Simulation summary

Sn₃HfO₈ (P4̄m2, tetragonal), 2.5 GPa; HSE06 (remark: without LO-TO splitting); highest-frequency Γ mode without LO–TO splitting 781 cm⁻¹
CdPbSSe (P6̄m2, hexagonal); PET-MAD-S 1.6 (machine-learned potential) (remark: without LO-TO splitting); highest-frequency Γ mode without LO–TO splitting 243 cm⁻¹
Co2Si (P-62m); r2SCAN (remark: without LO-TO splitting); highest-frequency Γ mode without LO–TO splitting 525 cm⁻¹
Sc2HfN3 (P-3m1); PBEsol (remark: without LO-TO splitting); highest-frequency Γ mode without LO–TO splitting 562 cm⁻¹
Cu3Au-type TiIr₃, 5 GPa; r2SCAN (remark: without LO-TO splitting); highest-frequency Γ mode without LO–TO splitting 219 cm⁻¹
YAsO₄ (I4₁/a, tetragonal), cell parameters taken from ScAsO₄; PBEsol (remark: without LO-TO splitting); highest-frequency Γ mode without LO–TO splitting 886 cm⁻¹ [observed: unstrained YAsO4 (I41/amd): highest zone-centre phonon 888 cm⁻¹ (powder, Raman)]
Sc₃GaAlN₅ (I4mm, tetragonal); PBEsol (remark: without LO-TO splitting); highest-frequency Γ mode without LO–TO splitting 753 cm⁻¹
CuO₂F₆ (P1̄, triclinic), 1 GPa; HSE06+D3(BJ) (remark: without LO-TO splitting); highest-frequency Γ mode without LO–TO splitting 2022 cm⁻¹
Zn₇S₂Se₃Te₂ (R3m, rhombohedral); PBEsol (remark: without LO-TO splitting); highest-frequency Γ mode without LO–TO splitting 323 cm⁻¹
Rb4Na2PAs (P-6m2), on the lattice of K4Na2PAs; PET-MAD-S 1.6 (machine-learned potential) (remark: without LO-TO splitting); highest-frequency Γ mode without LO–TO splitting 190 cm⁻¹
CrAg3S4 (P-43m), on the lattice of CrAg3Se4; r2SCAN (remark: without LO-TO splitting); highest-frequency Γ mode without LO–TO splitting 387 cm⁻¹
PbCd₂SSe₂ (P3̄m1, trigonal); PET-MAD-S 1.6 (machine-learned potential) (remark: without LO-TO splitting); highest-frequency Γ mode without LO–TO splitting 221 cm⁻¹